Computed values

When Fe2CoPt (space group R3m) is calculated with LDA (VWN), the DOS within ~0.2 eV of EF is 1.037 states/eV per atom, the ⟨vF⟩ is 2.710 10⁵ m/s, the spin polarization ratio near the Fermi energy is -60.12 % and the largest atomic spin magnetic moment is 2.762 Bohr magnetons. When Mn3Fe3Pb2 (space group P-6m2) is calculated with DFT (LDA), the ΔEf is 0.39 eV atom⁻¹. We ran DFT-PBEsol on In5N3As2 (space group I-4m2) and found that its average volume per atom is 20.3 Å3/atom. We ran PET-OMat-S (machine-learned potential) on CoAg3Cu2Sn6 (space group P-3m1) (under uniaxial strain of +3% in the [11-20] direction) and found that its average volume per atom is 21.3 Å3/atom. We ran DFT (r2SCAN) on K2Cu2SeTe (space group P4mm) and found that its electron effective mass m* is 0.17 m_e. When Rb6BiAs (space group P4/mmm) (at 3 GPa) is calculated with PBE+D3, the orientationally averaged effective hole mass (harmonic average) is 0.813 m_e. We ran DFT-PBEsol on Al4As2NSb (space group Pm) (remark: doubtful: it includes the strain energy of another functional's geometry) and found that its ΔEf is -0.37 eV atom⁻¹. We ran DFT-PBEsol on Ti3Pd (space group Pm-3m) and found that its average volume per atom is 15.8 Å3/atom. We ran DFT (LDA) on Zn4Se3Te (space group Cm) and found that its average volume per atom is 23.1 Å3/atom. When BiCrS2Br2 (space group Pmm2) (under uniaxial strain of +2.4% in the [010] direction) is calculated with rev-vdW-DF2, the average volume per atom is 26.7 Å3/atom. We ran DFT (r2SCAN) on LiAgCl2 (space group R-3m) and found that its electron effective mass m* is 0.41 m_e. We ran DFT-PBE on CdHgSe2 (space group P-4m2) (-4.5% biaxial strain in the (001) plane, other dimensions held) and found that its average in-plane normal stress (+ tensile, − compressive) is -5.191 GPa. We ran DFT-PBEsol on TaNbAl6 (space group Cmmm) and found that its average volume per atom is 15.6 Å3/atom. When Hf2TiSiO8 (space group I-4m2) is calculated with DFT-PBEsol, the electron effective mass m* is 1.67 m_e. We ran DFT-PBEsol on antifluorite Mg2Pb and found that its unit-cell parameter a is 6.828 Å, its theoretical density is 5.339 g/cm³ and its average nearest-neighbor distance is 2.956 Å. Measurements on it find a = 6.836 Å (antifluorite, 298 K) and a density of 5.1 g/cm³ (antifluorite). When B3PAs2 (space group Imm2) (+1.6% equibiaxial strain in (100)) is calculated with PET-MAD-S 1.6 (machine-learned potential), the E(ε) − E(0) is 7.272 meV per atom and the average in-plane normal stress (+ tensile, − compressive) is 5.467 GPa. We ran DFT-PBEsol on Ni3Ag3Sb2 (space group P4mm) and found that its ΔEf is 0.03 eV atom⁻¹. When ZrTa5C6 (space group P-3m1) is calculated with DFT (r2SCAN), the DOS within ~0.4 eV of EF is 0.285 states/eV per atom. When α-PbO2-type TiO2 (+0.75% equibiaxial strain in (100)) is calculated with MACE-MPA-0 (machine-learned potential), the average volume per atom is 10.7 Å3/atom. Experiment gives unstrained TiO2 (P42/mnm) a volume of 10.41 Å³/atom (diffraction). When Cs4BaBr6 (space group R-3c) (under uniaxial strain of +3.6% in the [11-20] direction) is calculated with HSE06@PBE, the calculated direct gap Eg,dir is 5.316 eV. When HfO2 (space group P3121) is calculated with HSEsol, the calculated energy gap is 6.04 eV. Experiment gives HfO2 (amorphous) a band gap of 5.7 eV (electron energy loss spectroscopy). When Pb3ZrHf2O9 (space group Pmm2) is calculated with r2SCAN+rVV10 (remark: doubtful), the orientationally averaged effective hole mass (harmonic average) is 0.589 m_e. When Ta2Nb2VN5 (space group C2/m) (under 3 GPa pressure) is calculated with DFT-PBEsol, the DOS within ~0.2 eV of EF is 0.461 states/eV per atom. When Ti4CN (space group I-4m2) (+0.5% equibiaxial strain in (001)) is calculated with rev-vdW-DF2, the DOS within ~0.2 eV of EF is 0.537 states/eV per atom.